We ran PBE+D3(BJ) on HfSe<sub>4</sub>Ta [P2/m, monoclinic] ((100) in-plane biaxial strain of +1.2%) and found that its volume is 22.8 Å³/atom.

When AlN<sub>2</sub>Sc [R-3m, rhombohedral] (+3% uniaxial deformation along [11-20]) is calculated with optB88-vdW, the hole mass (harmonic mean over directions) is 0.487 m_e, the energy relative to the unstrained cell is 9.519 meV/atom and the uniaxial stress, positive in tension is 9.908 GPa.

When In<sub>2</sub>SSe [Pm, monoclinic] ((001) in-plane biaxial strain of -2.4%) is calculated with PBE+D3(BJ), the volume is 26.9 Å³/atom.

We ran PBEsol+U on F<sub>3</sub>FeK [I4/mcm, tetragonal] (remark: doubtful: the run may have ended in a false, metastable or unconverged electronic or spin state) and found that its density of states within about 0.2 eV of the Fermi level is 0.810 states/eV per atom and its spin polarisation near the Fermi level is -100 %.

We ran EAM (force field) on CoCuTi<sub>2</sub> [P4mm, tetragonal] and found that its shear modulus (Hill average) is 33.74 GPa, its Young's modulus (Hill average) is 92.47 GPa, its elastic constant C11 is 125.4 GPa, its elastic constant C12 is 115.0 GPa, its elastic constant C13 is 112.5 GPa and its elastic constant C33 is 138.3 GPa.

When NaI [Fm-3m] is calculated with AM05, the calculated smallest direct gap is 3.649 eV. Measurements on NaI (Fm-3m) find a band gap of 5.89 eV.

When AsIInSc [P-6m2, hexagonal] (pressure: 3 GPa) is calculated with r2SCAN+rVV10, the density of states within about 0.2 eV of the Fermi level is 0.487 states/eV per atom.

We ran PBE on NbO<sub>6</sub>Pb<sub>2</sub>Sc [P4/mmm, tetragonal] and found that its calculated band gap is 1.47 eV. In experiments on NbO6Pb2Sc (alloy, Pm-3m), the band gap is 3.2 eV (optical absorption edge).

We ran PBEsol on FeNi [Pm-3m, cubic] and found that its formation energy is 0.11 eV/atom.

When AsCl<sub>6</sub>CuRb<sub>2</sub> [P-3m1, trigonal] is calculated with PBEsol, the density is 3.416 g/cm³, the mean distance to the nearest neighbour is 2.700 Å, the lattice constant a is 7.037 Å, the lattice constant c is 5.918 Å and the mean distance from the As site to its 6 nearest neighbours is 2.493 Å.

When AlBP<sub>2</sub> [P-3m1, trigonal] (pressure: 2 GPa) is calculated with PBE+D3(BJ), the volume is 13.9 Å³/atom.

When 4H-CSi ((0001) in-plane biaxial strain of -0.5%) is calculated with PET-OMAD-S (machine-learned potential), the energy relative to the unstrained cell is 0.939 meV/atom and the mean in-plane stress, positive in tension is -2.932 GPa.

We ran LDA on Cd<sub>2</sub>HgMg<sub>2</sub>Te<sub>6</sub>Zn [C2, monoclinic] ((100) in-plane biaxial strain of -0.5%) and found that its hole mass (harmonic mean over directions) is 0.201 m_e, its energy relative to the unstrained cell is 0.230 meV/atom and its mean in-plane stress, positive in tension is -0.221 GPa.

We ran LDA on SnO [Cmce] (started as Cmce (form 1)) and found that its volume is 16.5 Å³/atom. Measurements on SnO (P4/nmm) find a volume of 17.48 Å³/atom (diffraction).

We ran EAM (force field) on Co<sub>2</sub>FeNi [C2/m, monoclinic] (under uniaxial strain of +3% in the [010] direction, other dimensions fixed) and found that its energy relative to the unstrained cell is 7.848 meV/atom and its uniaxial stress, positive in tension is 7.034 GPa.

When RbMnSb [P4/nmm] is calculated with TASK, the largest spin moment on one atom is 4.258 μB. In the lab, it shows an ordered moment of 4.22 μB (powder, for Mn, 9.9 K, neutron diffraction).

When Al<sub>2</sub>NP [P-4m2, tetragonal] is calculated with MACE-MPA-0 (machine-learned potential), the lowest optical phonon at the zone centre (negative if imaginary) is 204.1 cm⁻¹.

We ran PBE on O<sub>2</sub>PbSeZr [P4/mmm, tetragonal] (pressure: 20 GPa) (remark: doubtful: the cells may differ in a second way, such as a distortion that only some of them made, so their differences needn't come from the stated change) and found that its hole mass (harmonic mean over directions) is 0.118 m_e.

When PbSn [F222] (-0.5% biaxial strain in the (100) plane) is calculated with PBEsol, the volume is 28.9 Å³/atom.

When Ge<sub>2</sub>NiPd<sub>2</sub>Ru [P-6m2, hexagonal] (pressure: 2.5 GPa) is calculated with PBEsol, the volume is 13.5 Å³/atom.

We ran PBEsol on a sheet of MoSeTe and found that its lowest optical phonon at the zone centre (negative if imaginary) is 87.66 cm⁻¹.

When W2MoSi6 [C222] (+1% biaxial strain in the (001) plane, other dimensions held) is calculated with PBE0 (remark: doubtful: it includes the strain energy of another functional's geometry), the energy relative to the unstrained cell is 7.214 meV/atom.

We ran HSE06@PBE on GaS [P6<sub>3</sub>mc, hexagonal] (+3.38% [1-100]/[11-20] shear strain) and found that its calculated band gap is 2.09 eV. In the lab, unstrained GaS (β) shows a band gap of 2.5 eV (indirect).

We ran PBEsol on CaO<sub>6</sub>SnTi<sub>2</sub> [Fm-3m, cubic] and found that its density is 5.022 g/cm³, its mean distance to the nearest neighbour is 2.095 Å, its lattice constant a is 7.740 Å and its mean distance from the Ca site to its 12 nearest neighbours is 2.736 Å.